Computed values

Within DFT-PBEsol, BaTiP2 (R-3m) is found to have a Debye temperature from elastic constants of 345.5 K.
AlYCu2 (Fm-3m) was studied in DFT-HSE06, where its computed electronic band gap equals 0.00 eV.
Within DFT-PBEsol, rhombohedral CsFeF6 (R-3m) (remark: without LO-TO splitting) is found to have a highest Γ-point phonon frequency of 671 1/cm.
Within BEEF-vdW, orthorhombic SnTe (Pnma) is found to have a computed Eg^dir of 0.726 eV. Experimentally, SnTe (NaCl type, Fm-3m) has a band gap of 0.18 eV (300 K).
Within DFT-r2SCAN, CdZn5S5Se (P3m1) is found to have a volume per atom of 20.9 A^3/atom.
cubic VAl4 (Im-3m) was studied in DFT-r2SCAN, where its density ρ equals 2.656 g/cc, its mean NN distance equals 2.527 angstrom, its length of lattice vector a equals 5.835 angstrom and its avg. NN distance at the Al site (2 neighbors) equals 2.527 angstrom.
Within DFT-r2SCAN, cubic perovskite NaTaO3 (remark: doubtful: it includes the strain energy of another functional's geometry) is found to have a ΔEf of -2.91 eV atom⁻¹. Measurements on NaTaO3 (orthorhombic perovskite, Pnma) find a formation enthalpy of -1378 kJ/mol (powder, 298 K, oxide melt solution calorimetry with thermochemical cycle).
monoclinic Cu2SnTe3 (Cc) (chemically ordered, Cc) was studied in DFT-r2SCAN, where its electronic DOS in a window of about ±0.4 eV centered on the Fermi energy equals 0.183 states/eV per atom and its energy per atom referenced to the Imm2 atomic arrangement equals 1.199 meV/atom.